{"formula": "PbHfO3", "sg": "R3m", "xc": "HSE06@PBE", "calculated band gap [eV]": 4.10, "lab value": "PbHfO3 (perovskite, Pbam): band gap = 3.4 eV (optical measurement)"}
{"formula": "Sn2S3Se", "case": "freestanding sheet", "xc": "HSE06@PBE", "calculated band gap [eV]": 1.83}
{"formula": "IrCo3", "sg": "Pm-3m", "xc": "DFT-PBEsol", "calculated band gap [eV]": 0.00}
{"formula": "TaVC2", "sg": "P-6m2", "case": "+2% uniaxial strain along [0001]", "xc": "DFT-PBE", "calculated band gap [eV]": 0.00}
{"formula": "In2PAs", "sg": "P3m1", "case": "-1.5% uniaxial strain along [0001], other dimensions held", "xc": "mBJ", "calculated band gap [eV]": 1.18}
{"formula": "InN", "xc": "PBE0", "calculated band gap [eV]": 1.53, "lab value": "band gap = 0.7 eV (wurtzite, 298 K, approximate)"}
{"formula": "Ti3ReSe8", "sg": "P-6m2", "case": "at p = 0.5 GPa", "xc": "rev-vdW-DF2", "calculated band gap [eV]": 0.00}
{"formula": "LiBr", "sg": "P63/mmc", "case": "under biaxial strain of -3% in the (10-10) plane", "xc": "DFT-PBE", "calculated band gap [eV]": 5.05, "lab value": "unstrained LiBr (Fm-3m): band gap = 7.6 eV"}